Computed values

Task: estimate the r2SCAN result for orthorhombic Fe$_2$PtNi (Pmmm) (+2.4% uniaxial strain along [010]).
Answer: total magnetic moment per atom 1.73 Bohr magnetons per atom

Q: What does LDA give for rhombohedral PbGe$_2$C (R3m)?
A: The D(E) averaged from about 0.2 eV below to about 0.2 eV above E$_F$ is 0.054 states/eV per atom.

Task: estimate the HSE06@PBE result for monoclinic Sn$_2$OF$_2$ (C2/m) (+1% biaxial strain in the (001) plane) (remark: doubtful: the k-points may have missed a band edge, or a crossing of bands).
Answer: calculated E$_g$ 3.29 eV

Task: estimate the PET-OMat-S (machine-learned potential) result for rhombohedral ordered Sc$_{0.4}$In$_{0.2}$Al$_{0.4}$N (R3m) (R3m order with 12% unlike pairs).
Answer: transverse acoustic velocity v$_T$ in polycrystalline form 4.862 km s⁻¹ and Θ$_D$ (elastic) 731.7 K

Q: What does PET-OMAD-S (machine-learned potential) give for monoclinic SnGeSiN$_4$ (Pm)?
A: The Θ$_D$ (elastic) is 469.5 K.

Task: estimate the PBE+U result for K4MnCu3F12 (Cmmm).
Answer: total magnetic moment per atom 0.10 Bohr magnetons per atom

Task: estimate the r2SCAN+D3(BJ) result for monoclinic ordered Ga$_{0.5}$Al$_{0.5}$BN$_2$ (Cm).
Answer: m$_h$* (harmonic average over directions) 0.678 m₀

Task: estimate the revPBE result for Pb3HfZrTiO9 (P3m1) (remark: doubtful).
Answer: average electron effective mass 0.44 m₀

Task: estimate the PBE result for AlSb (F-43m) (+3% uniaxial strain along [001]).
Answer: calculated minimum direct energy gap 1.380 eV
In experiments on unstrained AlSb (F-43m), the smallest direct gap is 2.3 eV.

Q: What does r2SCAN give for cubic Hf$_3$N$_4$ (hafnium(IV) nitride) (I$\bar{4}$3d)?
A: The average volume per atom is 15.3 Å^3/atom.

Task: estimate the PBEsol result for monoclinic ZnGeN$_2$ (zinc germanium nitride) (P2$_1$/c) (-0.75% biaxial strain in the (001) plane).
Answer: longest center-to-vertex distance in the Zn coordination polyhedron 2.058 Å and strain along the (001) plane normal 0.548 %

Q: What does PET-OMAD-S (machine-learned potential) give for trigonal ordered Sn$_{0.375}$Ge$_{0.375}$Si$_{0.25}$ (P3m1)?
A: The minimum optical phonon frequency ω$_{min}$ at the Γ point (imaginary modes negative) is 29.59 cm-1.

Task: estimate the PBEsol result for GaSb (gallium antimonide) (+2% biaxial strain in the (001) plane, other dimensions held).
Answer: mean nearest-neighbour distance 2.682 Å, shortest Sb nearest-neighbour distance 2.682 Å and longest center-to-vertex distance in the Sb coordination polyhedron 2.682 Å

Q: What does PBE give for tetragonal HfNbC$_2$ (P4/mmm)?
A: The length of lattice vector a is 3.227 Å, the cell length c is 4.553 Å, the density is 10.35 g cm⁻³, the mean nearest-neighbour distance is 2.276 Å, the shortest C nearest-neighbour distance is 2.276 Å and the longest center-to-vertex distance in the C coordination polyhedron is 2.282 Å.

Q: What does PBEsol give for NiAs-type PtSb (P6$_3$/mmc)?
A: The D(E) averaged from about 0.2 eV below to about 0.2 eV above E$_F$ is 0.457 states/eV per atom, the mean carrier speed at the Fermi energy is 7.566 10⁵ m/s, the direction-averaged ω$_p$ is 6.470 eV, the bare in-plane plasma frequency ω$_p$,ab is 6.572 eV, the intraband plasma frequency ω$_p$ (E ∥ c) is 6.261 eV and the orientation-averaged ρλ product is 10.53 10⁻¹⁶ Ω m².

Task: estimate the HSE06+D3(BJ) result for CdHgSeTe (R3m).
Answer: calculated minimum direct energy gap 0.297 eV

Task: estimate the LDA result for monoclinic CuSb$_4$AlTe$_8$ (C2/m) (-1% uniaxial strain along [010]).
Answer: strain energy 0.491 meV atom⁻¹ and σ$_{uniaxial}$ (tensile > 0) -0.623 GPa

Q: What does SCAN give for monoclinic Ta$_2$Nb$_4$CN$_2$ (C2)?
A: The D(E) averaged from about 0.2 eV below to about 0.2 eV above E$_F$ is 0.305 states/eV per atom.

Q: What does AM05 give for B20 ruthenium monosilicide (remark: doubtful: it includes the strain energy of another functional's geometry)?
A: The heat of formation is -0.72 eV/atom.
In the lab, RuSi (phase not stated) shows a formation enthalpy of -67 kJ/mol (298 K).

Task: estimate the LDA result for orthorhombic ordered Ga$_{0.2}$Al$_{0.8}$P (Imm2) (+0.5% uniaxial strain along [010]).
Answer: m$_h$* (harmonic average over directions) 0.306 m₀

Q: What does PBE+D3(BJ) give for AuTe2Cl (Cmcm) (+0.5% uniaxial strain along [100])?
A: The calculated E$_g$ is 0.00 eV.

Task: estimate the LDA (VWN) result for orthorhombic FePtPdNi (Pmmm) (at 16 GPa).
Answer: D(E) averaged from about 0.2 eV below to about 0.2 eV above E$_F$ 0.943 states/eV per atom, mean carrier speed at the Fermi energy 2.861 10⁵ m/s, spin polarization near the Fermi level -57.33 % and largest local magnetic moment (spin contribution) 3.028 μ_B

Q: What does r2SCAN give for MgZn2S3 (P3m1)?
A: The average volume per atom is 20.6 Å^3/atom.

Task: estimate the PET-MAD-S 1.6 (machine-learned potential) result for orthorhombic Nb$_8$C$_3$N$_5$ (Pmmm) (+0.5% biaxial strain in the (001) plane).
Answer: average volume per atom 11.1 Å^3/atom

Q: What does GFN1-xTB (tight binding) give for TiMo2ReS8 (Imm2) (+0.5% uniaxial strain along [100]) (remark: doubtful: it relaxed to a cell whose proportions differ from the given one's by over 8%)?
A: The D(E) averaged from about 0.4 eV below to about 0.4 eV above E$_F$ is 0.282 states/eV per atom, the strain energy is 0.160 meV atom⁻¹ and the σ$_{uniaxial}$ (tensile > 0) is 0.597 GPa.

Q: What does PBE give for rhombohedral MgFeO$_2$ (R$\bar{3}$m)?
A: The heat of formation is -1.80 eV/atom.

Task: estimate the PBEsol result for trigonal Co$_2$NiAl$_6$ (P$\bar{3}$m1).
Answer: heat of formation -0.33 eV/atom

Task: estimate the rev-vdW-DF2 result for ScGe2SbTe5 (P3m1).
Answer: m$_h$* (harmonic average over directions) 0.130 m₀

Task: estimate the CHGNet 0.3.0 (machine-learned potential) result for CsCl-type iron monoaluminide (-1.2% biaxial strain in the (001) plane) (remark: without LO-TO splitting).
Answer: ω$_{max}$(Γ) 253 cm-1

Q: What does SevenNet-l3i5 (machine-learned potential) give for RhCo (P-6m2) (-2.4% biaxial strain in the (10-10) plane)?
A: The minimum optical phonon frequency ω$_{min}$ at the Γ point (imaginary modes negative) is 154.7 cm-1.

Task: estimate the HSE06@PBE result for zabuyelite (lithium carbonate) (-0.75% biaxial strain in the (100) plane).
Answer: calculated minimum direct energy gap 7.377 eV
Measurements on unstrained Li2CO3 (C2/c) find an optical gap of 7.5 eV (roughly, between 7.1 and 7.6 eV by the onset's assumed shape, at 295 K, by reflection electron energy loss spectroscopy).

Q: What does MACE-MPA-0 (machine-learned potential) give for tetragonal BaSnO$_2$S (P4/mmm)?
A: The heat of formation is -1.71 eV/atom.